Calculated properties

| formula | symmetry | functional | remark | bulk over shear modulus | longitudinal sound speed [km/s] | transverse sound speed [km/s] | mean sound speed [km/s] | Debye temperature [K] | minimum lattice thermal conductivity [W/(m K)] | measured |
|---|---|---|---|---|---|---|---|---|---|---|
| In2S3 | C2/m | DFT (r2SCAN) | - | 2.71 | 4.47 | 2.23 | 2.50 | 258 | 0.60 | - |
| Y2ZrTe4 | C2/m | r2SCAN+rVV10 | metallic, and in good metals electrons carry most of the heat | 1.77 | 3.86 | 2.19 | 2.43 | 231 | 0.46 | - |
| La3Pt3Bi4 | I-43d | r2SCAN+rVV10 | metallic, and in good metals electrons carry most of the heat | 3.23 | 3.20 | 1.50 | 1.69 | 169 | 0.39 | Debye temperature = 175 K (cubic I-43d, calorimetric, specific heat) |
| LaBi2O4Te | P4/mmm | DFT (r2SCAN) | metallic, and in good metals electrons carry most of the heat | 2.16 | 3.54 | 1.89 | 2.12 | 232 | 0.55 | - |
| PrScSi | I4/mmm | DFT (r2SCAN) | metallic, and in good metals electrons carry most of the heat | 1.47 | 5.31 | 3.17 | 3.51 | 357 | 0.76 | - |
| Ag4Zn2Al | Cmmm | DFT (r2SCAN) | metallic, and in good metals electrons carry most of the heat | 3.14 | 4.05 | 1.91 | 2.15 | 249 | 0.66 | - |
| Sr2CoNbO6 | Fm-3m | r2SCAN+U | - | 1.61 | 7.57 | 4.42 | 4.90 | 642 | 1.8 | - |
| CaYCuS3 | Pnma | DFT (r2SCAN) | - | 1.82 | 5.33 | 3.00 | 3.34 | 362 | 0.84 | - |
| Zr6AgAu | I4/mmm | DFT (r2SCAN) | metallic, and in good metals electrons carry most of the heat | 2.34 | 4.58 | 2.39 | 2.67 | 286 | 0.67 | - |
| DySe2 | P4/nmm | DFT (r2SCAN) | metallic, and in good metals electrons carry most of the heat | 2.11 | 4.20 | 2.26 | 2.53 | 265 | 0.60 | - |
| V3CrC | C2/m | DFT (r2SCAN) | metallic, and in good metals electrons carry most of the heat | 1.58 | 7.36 | 4.31 | 4.78 | 629 | 1.7 | - |
| Zr3NbAl8 | R3m | DFT (r2SCAN) | metallic, and in good metals electrons carry most of the heat | 1.28 | 7.45 | 4.61 | 5.08 | 587 | 1.4 | - |
| Ca5Ge2P6 | Pbam | DFT (r2SCAN) | - | 1.63 | 5.78 | 3.35 | 3.72 | 393 | 0.87 | - |
| CaB12 | Fm-3m | DFT (r2SCAN) | metallic, and in good metals electrons carry most of the heat | 1.04 | 13.3 | 8.61 | 9.44 | 1398 | 4.2 | - |
| La2YRh4As3 | P-4m2 | DFT (r2SCAN) | metallic, and in good metals electrons carry most of the heat | 3.52 | 4.48 | 2.03 | 2.29 | 253 | 0.65 | - |
| YAgZn2 | Fm-3m | DFT (r2SCAN) | metallic, and in good metals electrons carry most of the heat | 2.74 | 4.07 | 2.02 | 2.26 | 256 | 0.65 | - |
| CaMg7 | P-6m2 | DFT (r2SCAN) | metallic, and in good metals electrons carry most of the heat | 3.15 | 5.28 | 2.49 | 2.80 | 286 | 0.67 | - |
| C6H8Cl2O4Pb2 | P21/c | r2SCAN+rVV10 | - | 2.58 | 3.52 | 1.78 | 1.99 | 266 | 0.79 | - |
| MnCu2Zn | Fm-3m | DFT (r2SCAN) | metallic, and in good metals electrons carry most of the heat | 3.03 | 4.71 | 2.25 | 2.54 | 323 | 0.94 | - |
| Ca2Rh3As2 | C2/m | DFT (r2SCAN) | metallic, and in good metals electrons carry most of the heat | 2.16 | 4.31 | 2.30 | 2.57 | 289 | 0.71 | - |
| C24H38Si2 | P-1 | r2SCAN+rVV10 | - | 1.87 | 3.91 | 2.19 | 2.43 | 357 | 1.1 | - |
| Ca6RhAu2 | P-62m | DFT (r2SCAN) | metallic, and in good metals electrons carry most of the heat | 2.27 | 3.66 | 1.93 | 2.16 | 214 | 0.46 | - |
| Hf2ZrNi2Pd2Sb4 | Pm | DFT (r2SCAN) | metallic, and in good metals electrons carry most of the heat | 2.76 | 4.20 | 2.07 | 2.33 | 256 | 0.63 | - |
| C9H10Br3NO | P-1 | r2SCAN+rVV10 | - | 1.62 | 3.18 | 1.85 | 2.05 | 276 | 0.78 | - |
| La2Y4Sn3O2 | I4/mmm | DFT (r2SCAN) | metallic, and in good metals electrons carry most of the heat | 1.70 | 4.71 | 2.71 | 3.01 | 303 | 0.65 | - |
| In7Cr9S24 | Cm | DFT (r2SCAN) | - | 2.17 | 5.20 | 2.78 | 3.10 | 336 | 0.79 | - |
| Sc3GeN | Pm-3m | DFT (r2SCAN) | metallic, and in good metals electrons carry most of the heat | 1.40 | 7.31 | 4.42 | 4.88 | 572 | 1.4 | - |
| Co3(AsO4)2 | P21/c | r2SCAN+U | - | 2.16 | 6.22 | 3.33 | 3.72 | 494 | 1.4 | - |
| MgV5O12 | P1 | r2SCAN+U | - | 1.89 | 7.25 | 4.03 | 4.49 | 609 | 1.8 | - |
| MoB2 | P63/mmc | DFT (r2SCAN) | metallic, and in good metals electrons carry most of the heat | 1.32 | 9.37 | 5.75 | 6.35 | 904 | 2.7 | MoB2 (phase not stated): Debye temperature = 534 K (calorimetric, low temperature, acoustic modes only convention, low-temperature heat capacity) |
| Sr2ErRuO6 | P21/c | DFT (r2SCAN) | - | 2.03 | 6.22 | 3.39 | 3.78 | 473 | 1.3 | - |
| Ba3CuAg | C2/m | r2SCAN+rVV10 | metallic, and in good metals electrons carry most of the heat | 1.74 | 2.28 | 1.30 | 1.44 | 125 | 0.23 | - |